{"compound": "Nb3ZnIn2", "space_group": "P4/mmm", "method": "PBEsol", "mean atomic volume [Å³ per atom]": 18}
{"compound": "Mg2MnIBr5", "space_group": "Cm", "system": "no spin", "method": "rVV10", "mean atomic volume [Å³ per atom]": 27}
{"compound": "L12 YPd3", "space_group": "Pm-3m", "measured": "volume 16.83 Å³/atom (diffraction)", "method": "SCAN", "mean atomic volume [Å³ per atom]": 17}
{"compound": "rock-salt HgTe", "space_group": "Fm-3m", "system": "pressure: 1 GPa", "measured": "HgTe (F-43m) at ambient pressure: volume 33.70 Å³/atom (diffraction)", "method": "PBEsol", "mean atomic volume [Å³ per atom]": 27}